Simulation summary

formula & symmetry & theory & volume [Å^3/atom] & experiment \\
\hline
Li$_4$Ag$_8$ZnGa$_3$ & Pm$\bar{3}$m & SevenNet-0 (machine-learned potential) & 16.2 & - \\
boron phosphide & P6$_3$/mmc & rVV10 & 16.6 & BP (F-43m): volume = 11.77 Å³/atom (diffraction) \\
Ga$_3$Al$_3$As$_5$P & Cm & SevenNet-l3i5 (machine-learned potential) & 23.1 & - \\
Sb$_4$SnGe$_7$ & P2 & PBEsol & 22.3 & - \\
WRuAl & P$\bar{6}$2m & PBE & 15.1 & - \\
SiGe$_3$O$_8$ & C2 & MACE-MPA-0 (machine-learned potential) & 15.9 & - \\
Ga$_3$PAs$_2$ & P6$_3$mc & PET-MAD-S 1.6 (machine-learned potential) & 21.9 & - \\
Y$_2$ScAl$_3$N$_6$ & C2/m & LDA & 10.6 & - \\